First-principles data

## NbSi2C3 [Cm], substitutional boron on the carbon site (B_C) (next to 2 Nb and 2 Si), on 1 of 15 sublattice sites
DFT (r2SCAN) results
lattice constant a: 5.512 Å
lattice constant b: 9.867 Å
lattice constant c: 3.133 Å
mean distance from the doped site to its 4 nearest neighbours: 2.079 Å
change in volume per atom: 0.961 %

## Ti6PdIn [Pm-3], substitutional gold on the palladium site (Au_Pd), on 1 of 4 sublattice sites
r2SCAN-L results
remark: doubtful: it includes the strain energy of another functional's geometry
substitution energy: -0.1 eV

## Sc12GaAl3 [P4/mmm], neutral scandium monovacancy (V_Sc) (site 5 of 5), supercell of 32 atoms
HISS results
density of states within about 0.4 eV of the Fermi level: 0.979 states/eV per atom

## Fe4Rh5Zn [P4/mmm]
PET-OMat-S (machine-learned potential) results
volume: 14 Å³/atom

## TeO2 [Fdd2], (010) surface, 7.9 Å film
hybrid DFT (HSE06) results
electron affinity: 2.3 eV

## Sr3Co2O4Cl2, (101) film, about 8 Å thick
DFT-PBEsol results
work function: 4.0 eV

## Sc5Ga2N7 [C2/m], (001) facet, 13.7 Å thick film
hybrid DFT (HSE06) results
theoretical band gap: 2.2 eV

## AgC2N2H4S [P-1], substitutional cadmium on the silver site (Cd_Ag), on 1 of 6 sublattice sites
HISS results
theoretical widest gap near the Fermi level: 2.183 eV
theoretical gap between filled and empty levels: 1.294 eV
net spin moment of the cell: 1 μB
largest spin moment on one atom: 0.226 μB

## Y7RuO12 [P1], close pair
CHGNet 0.3.0 (machine-learned potential) results
remark: doubtful: the cells may differ in a second way, such as a distortion that only some of them made, so their differences needn't come from the stated change
interaction energy of the pair (negative for attraction): 0.247 eV

## W2Ir5Pt [Amm2], neutral tungsten monovacancy (V_W) (site 1 of 2), 32-atom supercell, referenced to the pure elements
r2SCAN-L results
remark: doubtful: it includes the strain energy of another functional's geometry
formation energy: 1.3 eV

## Cu3Ga3S4O2 [P-1]
DFT (r2SCAN) results
remark: doubtful
mean electron effective mass: 0.32 m_e

## Hf2ZrTiS8 [Pm], sheet, 1 layer
vdW-DF2 results
theoretical smallest direct gap: 0.702 eV

## Ba2OsH6 [Fm-3m], (111) facet, 9.2 Å thick film
vdW-DF2 results
ionization energy: 2.4 eV

## Hg2Zn3S3Se2 [R3m], substitutional iodine on the selenium site (I_Se) (site 1 of 2), on 1 of 8 sublattice sites
BEEF-vdW results
remark: doubtful: it includes the strain energy of another functional's geometry
substitution energy: 0.6 eV

## BaSrPt [P3m1], (11-20) surface, 4.4 Å film
DFT (r2SCAN) results
remark: doubtful: the gap is so narrow that the bands may be crossed or inverted
theoretical smallest direct gap: 0.293 eV

## TiSe5 [Cmcm]
WC results
theoretical gap between filled and empty levels: 0.000 eV

## fergusonite YVO4
DFT-PBEsol results
remark: doubtful: it relaxed to a cell whose proportions differ from the given one's by over 8%
theoretical widest gap near the Fermi level: 2.720 eV
theoretical gap between filled and empty levels: 2.720 eV
measured: YVO4 (zircon, I41/amd): band gap 3.8 eV (single crystal, optical absorption and reflectance)

## K2PbSSe [P2_1/m], (010) facet, 10.8 Å thick film
r2SCAN+rVV10 results
ionization energy: 4.2 eV

## Si4C [R-3m]
hybrid DFT (HSE06) results
theoretical band gap: 0.0 eV
measured: Si0.8C0.2 (alloy, amorphous): band gap 2.0 eV (film, plasma-deposited from SiH4 and C2H4)

## Zr2NiZn3 [P6_3/mmc], (10-10) facet, 13.2 Å thick film
DFT (r2SCAN) results
surface energy: 1.7 J/m2

## In2Te [Cmcm], (100) surface, 8.7 Å film
DFT (LDA) results
theoretical band gap: 0.0 eV

## TiS3 [Cmcm], 2D sheet, N = 2 layers
DFT (LDA) results
remark: doubtful: the gap is so narrow that the bands may be crossed or inverted
theoretical band gap: 0.1 eV
measured: bulk TiS3 (P21/m): band gap 1.3 eV

## Sc2Ir5P2 [P4/mmm]
hybrid DFT (HSE06) results
density of states within about 0.4 eV of the Fermi level: 0.250 states/eV per atom

## Pb5SnS3Se3 [P3m1]
PET-OMAD-S (machine-learned potential) results
shear modulus (Hill average): 24.31 GPa
Young's modulus (Hill average): 63.03 GPa
elastic constant C11: 83.25 GPa
elastic constant C12: 28.57 GPa
elastic constant C13: 43.28 GPa
elastic constant C33: 67.28 GPa

## α-NbO2, neutral oxygen monovacancy (V_O) (site 4 of 4), supercell of 48 atoms
HSE12s results
theoretical widest gap near the Fermi level: 0.911 eV
theoretical gap between filled and empty levels: 0.911 eV
measured: undoped NbO2 (I41/a): band gap 0.88 eV

## Y4CuIn [P2_1/m], (010) facet, 3.5 Å thick film
r2SCAN+SOC results
remark: doubtful: it includes the strain energy of another functional's geometry
surface energy: 1.2 J/m2

## CaCo2Si2 [I4/mmm], (100) facet, 5.8 Å thick film
hybrid DFT (HSE06) results
remark: doubtful: it includes the strain energy of another functional's geometry
surface energy: 2.0 J/m2

## MgScPd5Pt [I2_12_12_1]
r2SCAN+SOC results
theoretical band gap: 0.0 eV

## Nb6Mn5Ru [Immm]
DFT (r2SCAN) results
bulk modulus: 235 GPa

## Ti2IrAl3 [P6_3/mmc], neutral antisite iridium on the titanium sublattice (Ir_Ti), 36-atom supercell, referenced to the pure elements
MACE-MPA-0 (machine-learned potential) results
formation energy: 0.2 eV

## WMoS2Se2 [Pmc2_1], 2D sheet, 1-layer-thick film
HSE06+D3(BJ) results
remark: doubtful: it includes the strain energy of another functional's geometry
formation energy: -0.7 eV/atom

## TiCr2 [Fd-3m], substitutional antimony on the chromium site (Sb_Cr), on 1 of 16 sublattice sites
r2SCAN-L results
remark: doubtful: it includes the strain energy of another functional's geometry
substitution energy: 0.3 eV